Task: estimate the DFT-LDA result for α-PbO2-type germanium(IV) oxide.
Answer: atomic volume 9.1 Å^3/atom
Measurements on GeO2 (P42/mnm) find a volume of 9.20 Å³/atom (diffraction).

Task: estimate the rVV10 result for Se2S (C2) (remark: doubtful: it relaxed to a cell whose proportions differ from the given one's by over 8%).
Answer: atomic volume 25.8 Å^3/atom

Task: estimate the DFT (PBEsol) result for lanthanum orthoniobate (Cmc2₁).
Answer: atomic volume 13.4 Å^3/atom
Experiment gives LaNbO4 (C2/c) a volume of 13.85 Å³/atom (diffraction).

Task: estimate the HSE06 hybrid DFT result for Y₂Ir₆B (Fm-3m).
Answer: atomic volume 15.1 Å^3/atom

Task: estimate the HISS result for MnFe₅ (F-43m) (at 5 GPa).
Answer: atomic volume 13.4 Å^3/atom

Task: estimate the MS0 result for Ba₂IrZnN (P4/mmm).
Answer: atomic volume 25.2 Å^3/atom

Task: estimate the DFT (PBEsol) result for Sr₂AgCuSe₄ (C2/m).
Answer: atomic volume 26.2 Å^3/atom

Task: estimate the PET-OMat-S (machine-learned potential) result for FeMn4 (I4/m).
Answer: atomic volume 11.2 Å^3/atom